Computed values

GGA-PBEsol predicts that vacancy-ordered double perovskite Rb2SnBr6 in Fm-3m (+3% biaxial strain in the (110) plane, other dimensions held) has a calculated electronic band gap of 1.24 eV.

GGA-PBEsol predicts that Zn6SeS2Te3 in P31m (remark: without LO-TO splitting) has a highest-frequency Γ mode without LO–TO splitting of 301 cm^-1.

GGA-PBEsol gives TiN (ε_biax = +0.75% in the (001) plane) a crystallographic density Dx of 5.458 g/cc, a ⟨dNN⟩ of 2.096 angstrom, a shortest center-to-vertex distance in the Ti coordination polyhedron of 2.096 angstrom, a longest Ti bond length in the first coordination shell of 2.119 angstrom and a strain perpendicular to the (001) plane of -0.330 %. Experimentally, unstrained TiN (Fm-3m) has a density of 5.43 g/cm³ (theoretical density).

DFT-LDA gives wurtzite CdS (ε_biax = +0.8% in the (0001) plane) an E(ε) − E(0) of 0.828 meV per atom and an average in-plane stress (σxx + σyy)/2 (tensile > 0) of 0.823 GPa.

GGA-PBE gives PdPtF8 in C2 (uniaxially strained by -0.5% along [100]) (remark: doubtful) a direction-averaged hole mass mh (harmonic mean) of 3.479 m_0.

GGA-PBEsol predicts that ScInAl4N6 in Cm (+1.5% biaxial strain in the (010) plane) has a calculated direct band gap of 2.854 eV.

PBEsol+D3 gives InSbSe3 in R3m (ε_biax = +0.75% in the (0001) plane) a direction-averaged hole mass mh (harmonic mean) of 0.270 m_0, an E(ε) − E(0) of 0.812 meV per atom and an average in-plane stress (σxx + σyy)/2 (tensile > 0) of 0.680 GPa.

GGA-PBEsol predicts that Zr3Si3N8 in R3 has a direction-averaged hole mass mh (harmonic mean) of 1.494 m_0.

vdW-DF-C09 predicts that NiCo2Ag in Pmm2 has a density of electronic states g(E) within roughly 0.2 eV on either side of the Fermi level of 1.190 states/eV per atom, a Fermi-surface average of vF of 2.304 10⁵ m/s, an electron spin polarization in an energy window around EF of -71.95 % and a maximum local spin moment of 1.657 Bohr magnetons.

PET-OMat-S (machine-learned potential) predicts that AlGaAsSb in R3m (remark: doubtful: it includes the strain energy of another functional's geometry) has a formation energy per atom of -0.22 eV atom⁻¹.

GGA-PBE predicts that TiSi in Cmmm (uniaxially strained by +1.5% along [001]) (remark: without LO-TO splitting) has a highest-frequency Γ mode without LO–TO splitting of 343 cm^-1.

revTPSS gives Ga2AgHf in P4/mmm (ε_biax = +3% in the (001) plane) (remark: doubtful) a density of electronic states g(E) within roughly 0.2 eV on either side of the Fermi level of 0.341 states/eV per atom.

PET-OMAD-S (machine-learned potential) predicts that hexagonal Laves phase Cr2Ta (ε_biax = +2.4% in the (11-20) plane) has a volume of 13.7 Å³ per atom. As measured, unstrained Cr2Ta (P63/mmc) has a volume of 14.11 Å³/atom (diffraction).

GGA-PBE gives HfSrC4 in C2/m a volume of 14.0 Å³ per atom.

RPBE predicts that rock-salt HfC in Fm-3m has a volume of 12.8 Å³ per atom.

GGA-PBE gives W2MoS5Se in Cm a direction-averaged hole mass mh (harmonic mean) of 0.669 m_0.